crystal & symmetry & case & theory & remark & cell volume per atom [Å3/atom] & experiment \\
\hline
HfV$_{3}$ & Fm-3m, no. 225 & - & GGA-PBEsol & - & 14.9 & - \\
Al$_{3}$AsGaP$_{2}$Sb & Amm2, no. 38 & - & LAK & doubtful: the cell isn't fully relaxed & 23.8 & - \\
CoPd3 & P4/mmm & -2% biaxial strain in the (001) plane & r²SCAN & - & 13.9 & - \\
KVBr6 & F-43m & - & r²SCAN & - & 33.8 & - \\
VW & Pm-3m, no. 221 & - & PET-OMAD-S (machine-learned potential) & - & 14.2 & - \\
MgSe$_{2}$Zn & P-4m2, no. 115 & - & PBEsol+U & - & 24.2 & - \\
Al$_{5}$InMg$_{2}$ & C222, no. 21 & - & r2SCAN+rVV10+SOC & - & 18.3 & - \\
PdTe$_{2}$ & Pnnm, no. 58 & - & MACE-MPA-0 (machine-learned potential) & - & 26.2 & PdTe2 (P-3m1): volume = 23.90 Å³/atom (113 K, diffraction) \\